zinc-blende Si₀.₅Ge₀.₅
functional: DFT-r2SCAN
volume: 21.4 Å³/atom

Mg2SiGeO6 (Cm)
functional: PET-MAD-S 1.6 (machine-learned potential)
volume: 9.6 Å³/atom

ZnPbSn₂O₆ (Cm)
functional: DFT-PBE
volume: 16.9 Å³/atom

Ba2PCl (R-3m)
functional: DFT-PBE
volume: 36.8 Å³/atom
experiment: volume = 35.15 Å³/atom (diffraction)

TiHfCN (P4/mmm), -0.8% uniaxial strain along [001]
functional: DFT-PBE
volume: 11.1 Å³/atom

γ-lithium orthovanadate, +3% uniaxial strain along [001]
functional: PET-OMAD-S+D3(BJ) (machine-learned potential)
volume: 10.4 Å³/atom
experiment: unstrained Li3VO4 (Pmn21): volume = 10.65 Å³/atom (diffraction)

YBaCuFeO₅ (P4mm), +3% uniaxial strain along [001]
functional: DFT (LDA)
volume: 12.2 Å³/atom

Si₂CGe (Pmn2₁), +1.5% biaxial strain in the (001) plane
functional: PET-MAD-S 1.6 (machine-learned potential)
volume: 15.2 Å³/atom

HfNbCN (R3m)
functional: DFT-PBEsol
volume: 11.3 Å³/atom

Sr3Hf2SnO9 (P-3m1), +0.8% biaxial strain in the (0001) plane
functional: PET-OMAD-S (machine-learned potential)
volume: 13.7 Å³/atom

NaScMn4As4 (C2/m), +2% biaxial strain in the (010) plane
functional: DFT-PBEsol
volume: 15.8 Å³/atom

TiW₂MoS₈ (P3m1), +3% uniaxial strain along [11-20]
functional: optB88-vdW
volume: 18.8 Å³/atom